Simulation summary

Within PET-OMat-S (machine-learned potential), YSc2GaN4 (Cmmm, No. 65) (under biaxial strain of -0.8% in the (001) plane) is found to have a volume of 11.8 Å3/atom.
In6P4SbAs (Cm) (+1.5% biaxial strain in the (010) plane) was studied in PBEsol, where its volume equals 27.8 Å3/atom.
Within PBEsol, D1a Ni4W is found to have a volume of 11.3 Å3/atom. Measurements on it find a volume of 11.67 Å³/atom (diffraction).
YAuP2 (I-4m2, No. 119) was studied in PBEsol, where its volume equals 19.3 Å3/atom.